{"formula": "TaVO5 (tantalum vanadium oxide)", "sg": "Pnma", "experiment": "a = 11.86, b = 5.516, c = 6.928 Å (diffraction, on the paper's own axes)", "xc": "r²SCAN", "unit-cell edge length a [Å]": 11.92, "lattice parameter b [Å]": 5.560, "unit-cell parameter c [Å]": 6.985}